Computed values

1. L21 AlRu2Nb, +0.8% uniaxial deformation along [001]: DFT (r2SCAN) volume 14.6 Å³/atom [measured: unstrained AlRu2Nb (Fm-3m): volume 14.43 Å³/atom (diffraction)]